{"compound": "AlInO3", "space_group": "Cm, monoclinic", "method": "DFT (PBEsol)", "ΔE_f [eV per atom]": -2.25}
{"compound": "Mo2SSe7Sn2", "space_group": "Pm, monoclinic", "method": "r2SCAN+rVV10", "remark": "doubtful: it includes the strain energy of another functional's geometry", "ΔE_f [eV per atom]": -0.43}
{"compound": "Cs3GaCl6", "space_group": "Fm-3m", "method": "PBE+D4", "remark": "doubtful: it includes the strain energy of another functional's geometry", "ΔE_f [eV per atom]": -1.74}
{"compound": "Ge2NiPtZr2", "space_group": "P-4m2, tetragonal", "method": "DFT (PBEsol)", "ΔE_f [eV per atom]": -0.92}
{"compound": "CoNi4Al5", "space_group": "P4/mmm", "method": "DFT (PBEsol)", "ΔE_f [eV per atom]": -0.67}
{"compound": "S8VZr", "space_group": "P422, tetragonal", "method": "TPSS", "remark": "doubtful: it includes the strain energy of another functional's geometry", "ΔE_f [eV per atom]": -0.62}
{"compound": "wurtzite gallium mononitride", "expt.": "formation enthalpy -160 kJ/mol (298 K, thermochemical tables)", "method": "DFT (PBE)", "ΔE_f [eV per atom]": -0.46}
{"compound": "Al4N5Y", "space_group": "Immm, orthorhombic", "method": "PET-MAD-S 1.6 (machine-learned potential)", "ΔE_f [eV per atom]": -1.36}
{"compound": "LuYO3", "space_group": "P2/m", "method": "SevenNet-l3i5 (machine-learned potential)", "ΔE_f [eV per atom]": -3.54}
{"compound": "HfSSe", "system": "freestanding sheet", "method": "DFT (PBE)", "ΔE_f [eV per atom]": -1.46}
{"compound": "tetragonal germanium(IV) oxide", "expt.": "formation enthalpy -580 kJ/mol (tetragonal, 298 K)", "method": "revPBE", "remark": "doubtful: it includes the strain energy of another functional's geometry", "ΔE_f [eV per atom]": -1.42}
{"compound": "Ba3CaTi4O12", "space_group": "Im-3m", "method": "SevenNet-0 (machine-learned potential)", "ΔE_f [eV per atom]": -3.12}